Calculated properties

Task: estimate the PBEsol result for BaHgSe2 (Amm2) (+1% uniaxial strain along [100]).
Answer: frequency of the lowest Γ-point optical mode (negative values denote imaginary frequencies) 25.86 1/cm

Q: What does MACE-MPA-0 (machine-learned potential) give for CoSn2 (Fm-3m) (+0.5% biaxial strain in the (001) plane) (remark: without LO-TO splitting)?
A: The maximum zone-center phonon frequency (no LO-TO splitting) is 185 1/cm.

Task: estimate the PBEsol result for Mg2ZnTe3 (P63/mcm).
Answer: frequency of the lowest Γ-point optical mode (negative values denote imaginary frequencies) 53.56 1/cm, mean κ_lat (T = 300 K) 1.946 W/mK, basal-plane (⊥ c) lattice thermal conductivity at T = 300 K 1.939 W/mK, c-axis lattice thermal conductivity at 300 K 1.961 W/mK and orientation-averaged phonon thermal conductivity at 300 K for isotopically pure material 1.976 W/mK

Task: estimate the MACE-MPA-0 (machine-learned potential) result for ZrPd2Zn (I4/mmm).
Answer: elastic stiffness constant C44 70.51 GPa and ν (Hill average) 0.360

Task: estimate the r2SCAN result for AgTaO3 (C2/m) (+1.6% biaxial strain in the (010) plane).
Answer: static dielectric constant ε_0 15.9
Experimentally, unstrained AgTaO3 (R3c) has a static permittivity of 150 (powder, dielectric measurement at 1 MHz).

Task: estimate the PBEsol result for alpha-ThSi2-type LaGe2 (I41/amd) (+1.5% uniaxial strain along [001], other dimensions held) (remark: without LO-TO splitting).
Answer: maximum zone-center phonon frequency (no LO-TO splitting) 214 1/cm

Task: estimate the r2SCAN result for Ba2ZnO2Cl2 (C2/m).
Answer: ⟨d_NN⟩ (Zn site, 2-fold coordination) 1.777 Å

Q: What does LDA give for ordered Cs₂CaTe₁.₅S₀.₅ (Cm, no. 8) (shear strain of +3% between the [001] and [010] directions)?
A: The strain energy is 0.213 meV atom⁻¹ and the shear stress is 0.102 GPa.

Q: What does PBEsol give for YPt₃P (P4mm, no. 99) (-3% (001) biaxial strain)?
A: The computed VBM–CBM gap is 0.00 eV.

Q: What does r2SCAN give for K3RbPd2H4 (Amm2)?
A: The CBM effective mass is 0.34 m0.

Task: estimate the DD-r²SCANH result for SrHfO3 (Cmcm) (+1.5% biaxial strain in the (010) plane).
Answer: computed direct band gap 6.609 eV
Experimentally, SrHfO3 (Pnma) has a band gap of 6.1 eV (film, spectroscopic ellipsometry).

Task: estimate the LDA result for Nb₂RuMo (C2/m, no. 12).
Answer: volume per atom 15.6 Å³/atom

Q: What does r2SCAN give for ZnHg₂SSe₂ (Cmc2₁, no. 36) (in the CdHg₂SSe₂ lattice)?
A: The mean nearest-neighbour (NN) spacing is 2.529 Å and the ⟨d_NN⟩ (Zn site, 4-fold coordination) is 2.475 Å.

Q: What does PBEsol give for ordered K₀.₅Na₀.₅LiS (P4mm, no. 99)?
A: The volume per atom is 19.5 Å³/atom.

Q: What does r2SCAN give for Hf₂AlN₃ (Immm, no. 71)?
A: The calculated density is 11.07 g/cm^3, the mean nearest-neighbour (NN) spacing is 2.123 Å, the unit-cell edge length a is 3.046 Å, the b-axis lattice constant is 4.447 Å, the c-axis lattice parameter is 9.437 Å and the ⟨d_NN⟩ (Al site, 6-fold coordination) is 2.112 Å.

Q: What does EAM (force field) give for AgTi₄ (I4/mmm, no. 139) (shear strain of +4.5% between the [100] and [001] directions)?
A: The frequency of the lowest Γ-point optical mode (negative values denote imaginary frequencies) is 78.91 1/cm.

Q: What does r²SCAN-L give for HfW₂C₂ (R3̄m, no. 166) (remark: doubtful: it includes the strain energy of another functional's geometry)?
A: The ΔH_f is -0.44 eV/atom.

Task: estimate the PET-MAD-S 1.6 (machine-learned potential) result for ordered Cd₀.₇₅Zn₀.₂₅Se (P4̄m2, no. 115).
Answer: elastic stiffness constant C44 25.94 GPa, ν (Hill average) 0.336, longitudinal sound velocity v_l (polycrystalline) 3.723 km/s, aggregate shear-wave velocity V_S 1.849 km/s and Debye temperature (elastic) 205.4 K

Task: estimate the LDA result for NaCl-type InP (uniaxial strain ε = -1.5% along [111]).
Answer: DOS within ~0.2 eV of E_F 0.545 states/eV per atom, Fermi-surface average of v_F 7.536 10⁵ m/s, strain energy 1.343 meV atom⁻¹ and stress along the uniaxial loading direction (positive for tension) -1.444 GPa

Task: estimate the r²SCAN+D3(BJ) result for KNaYScS₄ (P2/m, no. 10).
Answer: reciprocal of the direction-averaged inverse hole effective mass 0.546 m0

Q: What does HSE06 give for LaLu₂Cu (P4mm, no. 99)?
A: The DOS within ~0.2 eV of E_F is 1.104 states/eV per atom and the Fermi-surface average of v_F is 2.701 10⁵ m/s.

Q: What does LDA give for ordered Sn₀.₁₂₅Ge₀.₈₇₅ (I4̄2m, no. 121)?
A: The volume per atom is 19.1 Å³/atom.

Q: What does r2SCAN give for Ga₃BN₄ (P4̄3m, no. 215)?
A: The bulk modulus B_0 is 231 GPa.

Q: What does PET-OMat-S (machine-learned potential) give for 9R-BaRuO3 (R-3m) (-3.6% uniaxial strain along [11-20], other dimensions held) (remark: without LO-TO splitting)?
A: The maximum zone-center phonon frequency (no LO-TO splitting) is 638 1/cm.
Measurements on unstrained BaRuO3 (9-layer polytype, R-3m) find a highest zone-centre phonon of 625 cm⁻¹ (single crystal, 300 K, Raman scattering).

Task: estimate the PBEsol result for MgAg₂SnTe₄ (I4̄2m, no. 121) (remark: doubtful: the gap is so narrow that the bands may be crossed or inverted).
Answer: computed VBM–CBM gap 0.02 eV

Q: What does PET-MAD-S 1.6 (machine-learned potential) give for Tl2ThSnS4 (P2/m)?
A: The bulk modulus B_0 is 40 GPa.

Q: What does HSE06 give for Ca₄BiTe₂Br (I4/mmm, no. 139)?
A: The volume per atom is 32.4 Å³/atom.

Q: What does SevenNet-0+D3(BJ) (machine-learned potential) give for In₂GaAsSb₂ (P3m1, no. 156) (+1.5% (0001) biaxial strain)?
A: The frequency of the lowest Γ-point optical mode (negative values denote imaginary frequencies) is 21.61 1/cm.

Task: estimate the r2SCAN result for ordered Ba₀.₇₅Sr₀.₂₅O (Cmmm, no. 65).
Answer: unit-cell edge length a 7.719 Å, b-axis lattice constant 10.90 Å, c-axis lattice parameter 3.853 Å, calculated density 5.773 g/cm^3 and mean nearest-neighbour (NN) spacing 2.696 Å

Task: estimate the WC result for Na2AgAuSe2 (P-6m2) (on the lattice of Na2AgAuTe2).
Answer: DOS within ~0.2 eV of E_F 0.053 states/eV per atom

Task: estimate the PBEsol result for NaScW₂O₈ (I4̄, no. 82).
Answer: ΔH_f -2.47 eV/atom

Q: What does AM05 give for BeCdSn₂As₄ (I4̄2m, no. 121) (remark: doubtful: it includes the strain energy of another functional's geometry)?
A: The ΔH_f is -0.11 eV/atom.